| compound | space group | system | theory | remark | result | experiment |
|---|---|---|---|---|---|---|
| Rh2B3 | P63/mmc | - | DFT-LDA | - | formation energy -0.14 eV per atom | - |
| CaTiSb₂ | R3m | - | AM05 | - | computed energy band gap 0.00 eV | - |
| CdZn₃Te₂S₂ | Amm2 | - | DD-RSH-CAM | - | computed energy band gap 1.76 eV | - |
| YPt₂Ag₃ | Imm2 | - | r²SCAN | - | resistivity ρ at 300 K 24.2 uOhm cm | - |
| Ba₂NF | R3̄m | +2.4% equibiaxial strain in (0001) | vdW-DF2 | - | computed Eg^dir 0.984 eV | - |
| MgZnSnO4 | Imma | - | MACE-MPA-0+D3(BJ) (machine-learned potential) | - | bulk elastic modulus 144 GPa | - |
| AuAsO₂ | P2₁/m | +0.8% equibiaxial strain in (001) | HSE | - | computed Eg^dir 2.771 eV | - |
| Al₄SiC₄ | P6₃mc | uniaxial strain ∥ [11̄00]: +3% | GGA-PBEsol | - | wavenumber of the lowest-lying optical phonon at the Brillouin zone centre (negative if imaginary) 80.16 cm^-1 | - |
| ceria (CeO2) | Fm-3m | +2.4% uniaxial strain along [110] | GGA-PBEsol | - | energy relative to the unstrained structure 3.863 meV per atom; stress along the uniaxial loading direction (positive for tension) 4.074 GPa | - |
| Cs6OS2 | P-3m1 | - | r²SCAN | - | conduction-band effective mass 0.44 m_e | - |
| RbCs₂As | Fm3̄m | - | PET-MAD-S 1.6 (machine-learned potential) | - | V/N 41.6 Å3/atom | - |
| HfS₂ | P6₃mc | - | HSE06+D3(BJ) | - | computed energy band gap 1.66 eV | HfS2 (P-3m1): band gap = 1.96 eV (indirect) |
| CsRbLi₂Zn₂S₄ | C2 | - | optB88-vdW | - | conduction-band effective mass 0.29 m_e | - |
| AuSnAs | R3m | - | GGA-PBEsol | - | C13 34.85 GPa; C33 232.2 GPa; C44 6.11 GPa; Hill-averaged Poisson ratio 0.339 | - |
| SrPdCu₂ | R3̄m | - | LDA+SOC | doubtful: it includes the strain energy of another functional's geometry | formation energy -0.20 eV per atom | - |
| InN | - | shear strain of +3% between the [11̄00] and [0001] directions | HSE | - | computed energy band gap 0.68 eV | unstrained InN (wurtzite, P63mc): band gap = 0.7 eV (298 K, approximate) |
| Au2PdSn | I-4m2 | - | DFT-LDA | doubtful: it includes the strain energy of another functional's geometry | formation energy -0.21 eV per atom | - |
| ScPtZn | P6̄2m | - | r²SCAN | - | computed energy band gap 0.00 eV | - |
| RbOsF6 | R-3m | - | r²SCAN | doubtful | hole eff. mass (directional harmonic avg.) 6.681 m_e | - |
| NbO | Pm3̄m | +1% equibiaxial strain in (110) | r²SCAN+D3(BJ) | - | electronic density of states near the Fermi level (within about 0.2 eV) 0.337 states/eV per atom; energy relative to the unstrained structure 3.793 meV per atom; average in-plane stress (tensile positive) 4.908 GPa | - |
| TaFePtPd | I-4m2 | +2% biaxial strain in the (001) plane | MS1 | - | electronic density of states near the Fermi level (within about 0.2 eV) 0.501 states/eV per atom; average Fermi velocity 3.859 10⁵ m/s; spin polarization P close to the Fermi level -32.07 %; highest spin moment of any atom 2.245 μ_B; energy relative to the unstrained structure 11.12 meV per atom; average in-plane stress (tensile positive) 5.884 GPa | - |
| GeTiO4 | Cmmm | - | PET-OMAD-S+D3(BJ) (machine-learned potential) | - | wavenumber of the lowest-lying optical phonon at the Brillouin zone centre (negative if imaginary) 97.27 cm^-1; direction-averaged lattice contribution to the thermal conductivity at room temperature 23.11 W m⁻¹ K⁻¹; isotropic average of the lattice thermal conductivity tensor at room temperature in the absence of isotopic disorder 23.59 W m⁻¹ K⁻¹ | - |
| Cd₂MgCaSe₄ | P2/m | - | r²SCAN | - | wavenumber of the lowest-lying optical phonon at the Brillouin zone centre (negative if imaginary) 38.91 cm^-1 | - |
| MgCaS2 | R-3m | - | r²SCAN | without LO-TO splitting | ω_max(Γ) 317 cm^-1 | - |
| ordered MgS₀.₂₅Se₀.₇₅ | I4̄2m | - | DD-r²SCANH | - | computed energy band gap 4.74 eV | - |
| BaIn2SnO6 | R3 | - | r²SCAN+D3(BJ) | - | conduction-band effective mass 0.23 m_e | - |
| PbSe2 | P42/mnm | - | r²SCAN | - | wavenumber of the lowest-lying optical phonon at the Brillouin zone centre (negative if imaginary) -60.31 cm^-1 | - |
| BaAl₂O₄ | P6₃22 | uniaxial strain ∥ [11̄00]: +0.75% | rigid-ion Morse (force field) | - | wavenumber of the lowest-lying optical phonon at the Brillouin zone centre (negative if imaginary) 53.16 cm^-1 | - |
| beta-Ga2O3 | C2/m | -1% uniaxial strain along [010] | GGA-PBEsol | - | V/N 10.5 Å3/atom | unstrained Ga2O3 (C2/m): volume = 10.44 Å³/atom (273 K, diffraction) |
| CsSnH | Ama2 | - | AM05 | - | polycrystalline shear wave velocity 1.226 km s⁻¹; Debye temperature from elastic constants 125.2 K | - |
| InAl₂NAs₂ | Imm2 | -2.25% equibiaxial strain in (100), other strain components zero | SOGGA | - | computed energy band gap 0.24 eV | - |
| Li₃TaO₄ | I4̄2m | cell parameters taken from Li₃VO₄ | GAM | - | wavenumber of the lowest-lying optical phonon at the Brillouin zone centre (negative if imaginary) 252.4 cm^-1; one-third of the trace of the high-frequency dielectric tensor 3.035; polarization-averaged long-wavelength refractive index 1.742; signed birefringence (nε − nω) -0.011 | - |